First-principles data

r2SCAN gives HfTiS2Se2 [C2/m] (remark: doubtful: it includes the strain energy of another functional's geometry) an E_form of -1.5 eV/atom. LDA predicts that YHOSe [P21/m] (remark: doubtful: it includes the strain energy of another functional's geometry) has an E_form of -2.2 eV/atom. MS-PBEl gives Sc2S [P4/nmm] (remark: doubtful: it includes the strain energy of another functional's geometry) an E_form of -1.2 eV/atom. vdW-DF-C09 gives NiGe4 [P4/nbm] (remark: doubtful: it includes the strain energy of another functional's geometry) an E_form of 0.0 eV/atom. LDA gives Mg2B [C2/m] (remark: doubtful: it includes the strain energy of another functional's geometry) an E_form of -0.1 eV/atom. r2SCAN predicts that Al6CuLi3Ni2Y6 [P-6] (remark: doubtful: it includes the strain energy of another functional's geometry) has an E_form of -0.4 eV/atom. r²SCAN+D3(BJ) predicts that Pd3Hf [R-3m] has an E_form of -0.9 eV/atom. Experiment gives Pd3Hf (P63/mmc) a formation enthalpy of -354 kJ/mol (powder, direct synthesis calorimetry). r2SCAN predicts that GeSiS3 [P21/c] (remark: doubtful: it includes the strain energy of another functional's geometry) has an E_form of -0.6 eV/atom.